First-principles data

[GGA-PBEsol] cubic perovskite CsCdF3 (Pm-3m): calculated smallest direct gap = 4.206 eV
[r²SCAN] HgTe (P3221), -2.25% uniaxial strain along [1-100]: calculated smallest direct gap = 0.743 eV [measured: unstrained HgTe (F-43m): band gap = 0 eV (a semimetal, at an unstated temperature)]
[mBJ] Li2Sn2O5 (Ccc2): calculated smallest direct gap = 3.810 eV
[PBE0@PBE] monoclinic Sn3GeSi2N8 (Pm, no. 6), biaxially strained by +1.5% in the (100) plane: calculated smallest direct gap = 3.188 eV
[r2SCAN+SOC] tetragonal ZnSn2MgO4 (P4/nmm, no. 129), under 4 GPa: calculated smallest direct gap = 1.622 eV
[GGA-PBE] Rh2O3(II)-type In2O3, biaxially strained by +1.5% in the (001) plane: calculated smallest direct gap = 0.690 eV [measured: unstrained In2O3 (bixbyite, Ia-3): band gap = 2.9 eV]
[HSE06@PBE] tetragonal ZrHf2Sr3O9 (P4/mmm, no. 123): calculated smallest direct gap = 5.713 eV
[GGA-PBEsol] tetragonal Ca4PBiO (I4mm, no. 107), biaxially strained by +1% in the (100) plane: calculated smallest direct gap = 1.119 eV
[PBE+D3] trigonal Ga4SeS3 (P3m1, no. 156), biaxially strained by -1.6% in the (0001) plane: calculated smallest direct gap = 1.710 eV
[r2SCANh] tetragonal Zn2Mg3Se5 (I4/mmm, no. 139): calculated smallest direct gap = 1.519 eV
[WC] vacancy-ordered double perovskite HfK2Cl6: calculated smallest direct gap = 4.028 eV
[PBEsol+SOC] alpha-CsCl (Pm-3m, no. 221), biaxially strained by +1.5% in the (001) plane: calculated smallest direct gap = 4.623 eV [measured: unstrained CsCl (CsCl type, Pm-3m): band gap = 8.3 eV (mostly low-temperature values)]
[TASK] trigonal Cd4SSe2Te (P3m1, no. 156), +2% (0001) biaxial strain, out-of-plane dimension fixed: calculated smallest direct gap = 1.425 eV
[PBE+D3(BJ)] monoclinic BiAl2Br (Cm, no. 8): calculated smallest direct gap = 0.349 eV
[HSE] α-CsSnI3 (Pm-3m), -2% uniaxial strain along [001]: calculated smallest direct gap = 0.720 eV
[HSE] GeSiO4 (F-43m): calculated smallest direct gap = 6.238 eV